Sc<sub>3</sub>Ru<sub>2</sub>Tl in No. 123 was studied in rev-vdW-DF2 (remark: doubtful: it includes the strain energy of another functional's geometry), where its formation energy from the elements equals -0.55 eV per atom. Within r²SCAN+SOC, Li<sub>2</sub>RaSiSe<sub>4</sub> in No. 121 is found to have a volume of 26.3 Å³/atom. Ti<sub>2</sub>CoAl<sub>3</sub> in No. 166 (at p = 4 GPa) was studied in EAM (force field) (remark: doubtful: it relaxed to a cell whose proportions differ from the given one's by over 8%; without LO-TO splitting), where its highest-frequency Γ mode without LO–TO splitting equals 462 cm-1. SnPbMg<sub>2</sub>SeTe<sub>3</sub> in No. 6 was studied in SevenNet-l3i5 (machine-learned potential), where its Hill shear modulus equals 9.21 GPa, its isotropic Young's modulus in the Voigt–Reuss–Hill (VRH) scheme equals 24.98 GPa, its Poisson's ratio from the Hill-averaged bulk and shear moduli equals 0.356, its longitudinal sound velocity v<sub>l</sub> (polycrystalline) equals 2.828 km s⁻¹, its polycrystalline transverse sound velocity equals 1.339 km s⁻¹ and its θ<sub>D</sub> from the mean sound velocity equals 138.8 K. Within r²SCAN, CuAgZnSiTe<sub>4</sub> in No. 82 is found to have a conduction-band effective mass of 0.08 m_0. Within GGA-PBEsol, BaMnZnF<sub>6</sub> in No. 149 is found to have a volume of 15.8 Å³/atom. TiTa<sub>2</sub>Ir in No. 131 was studied in GGA-PBEsol (remark: without LO-TO splitting), where its highest-frequency Γ mode without LO–TO splitting equals 336 cm-1. Within GGA-PBEsol, SrAuZn in No. 74 (in the SrRhZn lattice) is found to have a room-temperature resistivity of 17.9 μΩ·cm. baddeleyite-type TaNO (ε<sub>biax</sub> = +0.8% in the (010) plane) was studied in r²SCAN, where its cell parameter a equals 5.012 Å, its b-axis length equals 5.007 Å, its c equals 5.228 Å, its theoretical density equals 10.83 g/cm^3, its nearest-neighbor distance averaged over all atoms equals 2.022 Å and its shortest O nearest-neighbour distance equals 2.006 Å. As measured, TaNO (baddeleyite (monoclinic), P21/c) has a = 4.967, b = 5.035, c = 5.183 Å (300 K, powder XRD, on the paper's own axes). Within r²SCAN, Pt<sub>4</sub>Ni<sub>6</sub>LiAu in No. 139 (remark: doubtful) is found to have a Hill shear modulus of 84.01 GPa, an isotropic Young's modulus in the Voigt–Reuss–Hill (VRH) scheme of 219.0 GPa, a C<sub>11</sub> of 285.0 GPa, a C<sub>12</sub> of 144.9 GPa, a C<sub>13</sub> of 146.5 GPa and a C<sub>33</sub> of 232.4 GPa. Within GGA-PBEsol, FePt<sub>2</sub>Pd in No. 123 (remark: not the ground state) is found to have a longitudinal sound velocity v<sub>l</sub> (polycrystalline) of 4.647 km s⁻¹, a polycrystalline transverse sound velocity of 2.352 km s⁻¹ and a θ<sub>D</sub> from the mean sound velocity of 324.9 K. RbErTe<sub>2</sub> in No. 166 (in the KErTe<sub>2</sub> lattice) was studied in LDA, where its average Fermi velocity equals 0.344 10⁵ m/s, its near-E<sub>F</sub> spin polarization equals -94.46 % and its largest atomic spin magnetic moment equals 2.568 μ_B. NaBaSF in P4/nmm was studied in LDA, where its volume equals 21.0 Å³/atom. Within GGA-PBEsol, In2PBi in I-42d is found to have a volume of 30.9 Å³/atom. MnFe2Co3 in P4/mmm (+1.2% biaxial strain in the (110) plane) was studied in LDA, where its electronic density of states near the Fermi level (within about 0.2 eV) equals 0.337 states/eV per atom, its near-E<sub>F</sub> spin polarization equals 14.43 % and its largest atomic spin magnetic moment equals 3.379 μ_B. Within r²SCAN+rVV10, Sc<sub>3</sub>RhNi<sub>2</sub> in No. 123 is found to have an electronic density of states near the Fermi level (within about 0.2 eV) of 0.550 states/eV per atom. Within PET-MAD-S 1.6 (machine-learned potential), Cs<sub>4</sub>Li<sub>4</sub>PoTe<sub>3</sub> in No. 107 is found to have a K<sub>0</sub> of 17 GPa. Within rVV10, Al4TeSeS2Br4 in P1 is found to have a harmonic mean of the directional hole effective masses of 1.159 m_0, a Hill shear modulus of 8.91 GPa, an isotropic Young's modulus in the Voigt–Reuss–Hill (VRH) scheme of 22.73 GPa, a largest normal-mode wavenumber at the simulation cell's Brillouin-zone center of 463.4 cm-1, an Al<sub>2</sub>SeSBr<sub>2</sub>–Al<sub>2</sub>TeSBr<sub>2</sub> mixing energy (P-1 endmembers as reference) of 4.648 meV atom⁻¹ and a Poisson's ratio from the Hill-averaged bulk and shear moduli of 0.275. NiCu<sub>2</sub>In in No. 123 was studied in r²SCAN+rVV10, where its theoretical band gap E<sub>g</sub> equals 0.00 eV. Within HSE, Ga5Al3P5As3 in P3m1 is found to have a theoretical minimum direct band gap of 1.920 eV. NbSi<sub>2</sub>C<sub>3</sub> in No. 156 was studied in GGA-PBEsol, where its volume equals 11.5 Å³/atom. Within HSE, Sc2AlN3 in Immm is found to have a theoretical band gap E<sub>g</sub> of 1.56 eV. Within GGA-PBEsol, RbAu3Si in R3m (remark: without LO-TO splitting) is found to have a highest-frequency Γ mode without LO–TO splitting of 312 cm-1. Ta<sub>5</sub>Al in No. 65 was studied in GGA-PBEsol, where its minimum optical phonon frequency ω<sub>min</sub> at the Γ point (imaginary modes negative) equals 66.87 cm-1. TiTa<sub>2</sub>Nb<sub>3</sub> in No. 123 (-1.5% uniaxial deformation along [110]) was studied in HSE (remark: without LO-TO splitting), where its highest-frequency Γ mode without LO–TO splitting equals 203 cm-1. LaTi<sub>2</sub>Si<sub>2</sub>N in No. 139 was studied in HSE, where its electronic density of states near the Fermi level (within about 0.2 eV) equals 0.600 states/eV per atom. HfAuSn in No. 216 was studied in PET-OMat-S (machine-learned potential), where its K<sub>0</sub> equals 103 GPa. Within OFR2, Pt<sub>3</sub>Pd<sub>2</sub>Cu in No. 164 is found to have a volume of 14.4 Å³/atom. YAgOSe in No. 129 was studied in MACE-MPA-0 (machine-learned potential), where its volume equals 18.9 Å³/atom. AlHF<sub>2</sub> in No. 15 was studied in DD-PBE0, where its theoretical band gap E<sub>g</sub> equals 9.96 eV. SrAg<sub>5</sub> in No. 216 (at p = 1.5 GPa) was studied in HSE, where its electronic density of states near the Fermi level (within about 0.2 eV) equals 0.402 states/eV per atom. Os2B3 in P63/mmc was studied in mBEEF, where its theoretical band gap E<sub>g</sub> equals 0.00 eV.